Simulation summary

SnIrZr [P$\bar{6}$2c, No. 190] by BEEF-vdW, with its ensemble's spread → energy of formation -0.71 eV per atom
NbCsB$_2$O$_6$ [Pmn2$_1$, No. 31] by hybrid DFT (HSE06) → lattice constant a 7.559 Å, lattice constant b 4.034 Å, lattice constant c 9.791 Å [expt.: a = 7.527, b = 3.988, c = 9.717 Å (diffraction, on the paper's own axes)]